First-principles data

Q: What does HSE06 hybrid DFT give for Sc<sub>3</sub>HfN<sub>4</sub> (No. 65)?
A: The heat of formation is -2.08 eV per atom.

Task: estimate the DFT (PBEsol) result for NiPt<sub>3</sub>Al<sub>8</sub> (No. 221).
Answer: bulk elastic modulus 134 GPa

Task: estimate the PET-OMat-S+D3(BJ) (machine-learned potential) result for CuSiO3 (Pmma) (-3% uniaxial strain along [010]) (remark: not the ground state; without LO-TO splitting).
Answer: highest optical phonon frequency at Γ 959 cm⁻¹

Task: estimate the r2SCAN meta-GGA result for Be2Pb2BiSb3 (C2).
Answer: mean bond length between the Pb site and its 4 nearest neighbours 2.944 angstrom

Task: estimate the PET-OMat-S (machine-learned potential) result for Al<sub>2</sub>In<sub>2</sub>P<sub>3</sub>Sb (No. 25).
Answer: isotropic shear modulus μ (Hill approximation) 32.53 GPa, isotropic Young's modulus in the Voigt–Reuss–Hill (VRH) scheme 82.76 GPa, highest zone-center phonon frequency of the computed cell 379.2 cm⁻¹, ΔE<sub>mix</sub> vs. Pmm2 In<sub>4</sub>P<sub>3</sub>Sb and Pmm2 Al<sub>4</sub>P<sub>3</sub>Sb 16.40 meV per atom, ν (Hill average) 0.272 and Vickers hardness H<sub>V</sub> from an empirical formula 4.912 GPa

Q: What does DFT (PBEsol) give for LiAlS2 (R-3m)?
A: The elastic-constant Debye temperature T<sub>D</sub> is 571.4 K.

Q: What does r2SCAN+SOC give for Zr<sub>3</sub>NbN<sub>4</sub> (No. 139)?
A: The atomic volume is 11.7 Å3/atom.

Task: estimate the PET-OMat-S (machine-learned potential) result for MgZrZn6 (P4/mmm).
Answer: atomic volume 16.7 Å3/atom

Q: What does PET-OMat-S (machine-learned potential) give for InAl<sub>2</sub>P<sub>3</sub> (No. 119) (+3% [001] uniaxial strain, lateral dimensions fixed)?
A: The elastic strain energy is 6.833 meV per atom and the longitudinal stress in uniaxial tension (+) or compression (−) is 3.229 GPa.

Q: What does PET-OMAD-S (machine-learned potential) give for LuRuZn<sub>2</sub> (No. 139)?
A: The bulk elastic modulus is 133 GPa.

Task: estimate the DFT (PBEsol) result for CuZnAs (P63mc) (+2.4% biaxial strain in the (11-20) plane, other dimensions held) (remark: without LO-TO splitting).
Answer: highest optical phonon frequency at Γ 218 cm⁻¹

Q: What does vdW-DF3-opt1 give for Sc2RuPt (P4/mmm)?
A: The minimum optical phonon frequency ω<sub>min</sub> at the Γ point (imaginary modes negative) is 124.5 cm⁻¹.

Task: estimate the DFT (PBEsol) result for BaCuSn3 (I4mm).
Answer: minimum optical phonon frequency ω<sub>min</sub> at the Γ point (imaginary modes negative) 66.61 cm⁻¹, ρ<sub>ph</sub>(300 K) in the ab plane 12.30 μΩ cm, phonon-limited electrical resistivity ρ<sub>c</sub> at 300 K 75.92 μΩ cm, EPC constant λ 0.306 and mean free path of electrons at 300 K 13.17 nm

Q: What does DFT (PBEsol) give for MgAgBr3 (R-3) (on the lattice of MgAgCl3) (remark: without LO-TO splitting)?
A: The highest optical phonon frequency at Γ is 330 cm⁻¹.

Q: What does PET-OMat-S (machine-learned potential) give for Al3InTe4 (I-42m)?
A: The atomic volume is 29.5 Å3/atom.

Experiment gives Mn2CoSn (F-43m) a = 6.059 Å (polycrystal, powder XRD).
Task: estimate the r2SCAN meta-GGA result for Mn<sub>2</sub>CoSn (No. 216).
Answer: a-axis length 6.204 angstrom, crystallographic density D<sub>x</sub> 7.998 g/cm³, mean NN distance 2.686 angstrom, shortest Sn–neighbor distance in the first coordination shell 2.686 angstrom and maximum first-shell Sn–neighbour separation r<sub>max</sub> 2.686 angstrom

Q: What does r2SCAN+rVV10 give for MoNbW2C2 (Pm)?
A: The computed E<sub>gap</sub> is 0.00 eV.

Task: estimate the r2SCAN meta-GGA result for InGa<sub>3</sub>Al<sub>4</sub>N<sub>8</sub> (No. 160) (remark: without LO-TO splitting).
Answer: highest optical phonon frequency at Γ 862 cm⁻¹

Task: estimate the rSCAN result for Zr<sub>3</sub>Ta<sub>3</sub>SiAs<sub>2</sub> (No. 189).
Answer: computed E<sub>gap</sub> 0.00 eV

Q: What does DFT-LDA give for BaSr3Mg2Sb4 (Cm) (remark: doubtful: it includes the strain energy of another functional's geometry)?
A: The heat of formation is -0.95 eV per atom.

Task: estimate the PET-OMAD-S (machine-learned potential) result for CoSnSi (No. 216).
Answer: atomic volume 15.8 Å3/atom

Experimentally, BiSBr (Pnma) has a band gap of 1.95 eV (experimental value quoted from Springer Materials).
Q: What does revTPSS give for BiSBr (No. 11)?
A: The computed E<sub>gap</sub> is 1.66 eV.

Q: What does DFT (PBEsol) give for Ag<sub>3</sub>AlGa<sub>2</sub>S<sub>6</sub> (No. 157)?
A: The conduction-band effective mass is 0.33 m0.

Q: What does MACE-MPA-0+D3(BJ) (machine-learned potential) give for Ca<sub>6</sub>SeS<sub>4</sub> (No. 12)?
A: The isotropic shear modulus μ (Hill approximation) is 34.42 GPa, the isotropic Young's modulus in the Voigt–Reuss–Hill (VRH) scheme is 83.67 GPa, the highest zone-center phonon frequency of the computed cell is 243.7 cm⁻¹, the ΔE<sub>mix</sub> vs. C2/m Ca<sub>6</sub>S<sub>5</sub> and C2/m Ca<sub>6</sub>Se<sub>5</sub> is 5.158 meV per atom, the ν (Hill average) is 0.215 and the polycrystalline longitudinal sound velocity is 5.894 km/s.

When unstrained SiC (phase not stated) is measured, the static permittivity is 9.6 (table mostly at 300 K).
Q: What does r2SCAN meta-GGA give for 10H-SiC (P3m1) (-0.5% uniaxial strain along [0001])?
A: The static k value is 9.9.

Q: What does DFT (PBEsol) give for CdIn<sub>5</sub> (No. 123)?
A: The minimum optical phonon frequency ω<sub>min</sub> at the Γ point (imaginary modes negative) is 26.28 cm⁻¹.

Task: estimate the DFT (PBEsol) result for Rb<sub>2</sub>RuClBr<sub>5</sub> (No. 107) (remark: without LO-TO splitting).
Answer: highest optical phonon frequency at Γ 305 cm⁻¹

Q: What does HSE03+SOC give for ScPdCuZn (No. 216)?
A: The DOS near E<sub>F</sub> (about ±0.2 eV) is 0.458 states/eV per atom and the ⟨v<sub>F</sub>⟩ is 7.109 10⁵ m/s.

Q: What does HSE06 hybrid DFT give for Al<sub>4</sub>S<sub>4</sub>TeSe (No. 44) (remark: doubtful: it includes the strain energy of another functional's geometry)?
A: The heat of formation is -1.06 eV per atom.

Task: estimate the r2SCAN+SOC result for TiTaZn4 (P4/mmm) (on the lattice of TiVZn4).
Answer: DOS near E<sub>F</sub> (about ±0.2 eV) 0.429 states/eV per atom

Task: estimate the mBJ result for In<sub>2</sub>BiSbS<sub>6</sub> (No. 31) (under biaxial strain of +1.5% in the (100) plane, other dimensions fixed).
Answer: computed minimum vertical band gap 2.382 eV

Task: estimate the DFT (PBEsol) result for Ga2AlNP2 (I-4m2) (remark: doubtful).
Answer: static k value 14.4